Calculated properties

crystal & symmetry & system & method & remark & result & measured \\
\hline
Sn$_{2}$SrTe$_{3}$ & C2/m, No. 12 & substitutional P on the Te site (site 1 of 2), sublattice concentration 1/15 & hybrid DFT (HSE06) & - & calculated widest gap near the Fermi level 1.022 eV; calculated gap between filled and empty levels 0.000 eV & - \\
Cr$_{9}$Mo$_{4}$ & R-3m, No. 166 & - & DFT (PBEsol) & - & volume 12.6 Å³ per atom & - \\
Fe$_{5}$Pt$_{4}$Mn & P4/m, No. 83 & - & PET-OMat-S (machine-learned potential) & - & volume 13.3 Å³ per atom & - \\
rhombohedral barium bismuthate & - & substitutional Au on the Bi site (site 2 of 2), sublattice concentration 1/6 & DFT-LDA & doubtful: it includes the strain energy of another functional's geometry & substitution energy 3.01 eV & - \\
Mg$_{2}$NaRbP$_{2}$ & P4mm, No. 99 & substitutional As on the P site (site 2 of 2), dopant: As, 6.25% & Hartree-Fock & doubtful: differences from other cells or methods may come from unequal k-meshes, smearings or other settings & calculated widest gap near the Fermi level 6.764 eV; calculated gap between filled and empty levels 6.764 eV & - \\
FeSi$_{2}$ (iron disilicide) & P4/mmm, No. 123 & substitutional Sc on the Fe site, sublattice concentration 1/8 & BEEF-vdW & doubtful & substitution energy 2.65 eV & - \\
Al$_{2}$Ag$_{6}$La & P4/mmm, No. 123 & - & DFT (r2SCAN) & - & density of states within about 0.4 eV of the Fermi level 0.404 states/eV per atom & - \\
AuFe$_{4}$Ta & F-43m, No. 216 & substitutional In on the Au site, sublattice concentration 1/4 & DFT (PBEsol) & - & density of states within about 0.4 eV of the Fermi level 0.807 states/eV per atom; spin polarisation near the Fermi level -16.77 %; net spin moment of the cell 24.39 μB; largest spin moment on one atom 1.667 μB & - \\
HfMnF$_{6}$ & R-3, No. 148 & - & CHGNet 0.3.0 (machine-learned potential) & - & lowest optical phonon at the zone centre (negative if imaginary) 46.85 cm⁻¹ & - \\
Lu$_{2}$Ge$_{2}$O$_{7}$ (lutetium pyrogermanate) & C2/m, No. 12 & substitutional S on the O site (site 3 of 3), sublattice concentration 1/21 & CAM-B3LYP & - & calculated widest gap near the Fermi level 7.607 eV; calculated gap between filled and empty levels 7.607 eV & - \\
Pt$_{2}$YSrP$_{2}$ & P-3m1, No. 164 & (11-20) facet, film thickness 4.1 Å & HISS & - & density of states within about 0.2 eV of the Fermi level 0.241 states/eV per atom & - \\
Sn$_{4}$Ni$_{3}$ & R-3m, No. 166 & (10-11) facet, film thickness 10.5 Å & hybrid DFT (HSE06) & doubtful: it includes the strain energy of another functional's geometry & surface energy 1.02 J/m² & - \\
GaSe (gallium(II) selenide) & Fm-3m, No. 225 & - & HISS & - & volume 20.2 Å³ per atom & GaSe (P63/mmc): volume = 24.13 Å³/atom (diffraction) \\
TaW3S4Se4 & Imm2 & neutral Ta interstitial, 24-atom cell & DFT (r2SCAN) & - & density of states within about 0.4 eV of the Fermi level 0.267 states/eV per atom & - \\
VMo & Pm-3m & (110) surface, 6.4 Å film & vdW-DF3-opt2 & - & surface energy 3.11 J/m² & - \\
Fe$_{2}$O$_{3}$ (iron sesquioxide) & R-3c, No. 167 & substitutional Ge on the O site, sublattice concentration 1/24 & DFT (r2SCAN) & - & density of states within about 0.4 eV of the Fermi level 0.505 states/eV per atom; spin polarisation near the Fermi level -13.00 %; net spin moment of the cell 61.1 μB; largest spin moment on one atom 3.866 μB & - \\
MoWCr$_{2}$N$_{4}$ & P-6m2, No. 187 & (11-20) facet, film thickness 5.6 Å & DFT (PBEsol) & doubtful & surface energy 2.60 J/m² & - \\
Nb$_{2}$GaAlO$_{8}$ & P-1, No. 2 & - & DFT (PBEsol) & - & calculated band gap 3.15 eV & - \\
chi-Co$_{3}$W & - & substitutional Ni on the Co site, sublattice concentration 1/18 & DFT (PBEsol) & - & substitution energy 0.04 eV & - \\
CuAg$_{2}$Mg & - & (100) thin film, thickness ≈ 10 Å, indexed as {110} in the underlying tetragonal cell, Au substituted for the outermost Ag & DFT (r2SCAN) & - & work function 4.21 eV & - \\
InMg$_{2}$N & P6$_{3}$/mmc, No. 194 & (11-20) facet, film thickness 8.0 Å & hybrid DFT (HSE06) & - & work function 3.79 eV & - \\
FeInB$_{2}$O$_{6}$ & R-3, No. 148 & substitutional Pb on the In site, sublattice concentration 1/4 & hybrid DFT (HSE06) & not the ground state & calculated widest gap near the Fermi level 1.049 eV; calculated gap between filled and empty levels 1.049 eV; net spin moment of the cell 19 μB; largest spin moment on one atom 4.281 μB & - \\
BaCdP2O7 & P-1 & S substituting for O (site 2 of 7), 1 in 28 & HISS & - & calculated widest gap near the Fermi level 5.931 eV; calculated gap between filled and empty levels 5.931 eV & - \\
Sn$_{2}$Ni$_{2}$ScLa & P-3m1, No. 164 & (10-10) facet, film thickness 7.6 Å & DFT (r2SCAN) & - & mean distance to the nearest neighbour 2.668 Å; distance between the film's outermost nuclei 6.655 Å; shortest distance between two atoms 2.465 Å & - \\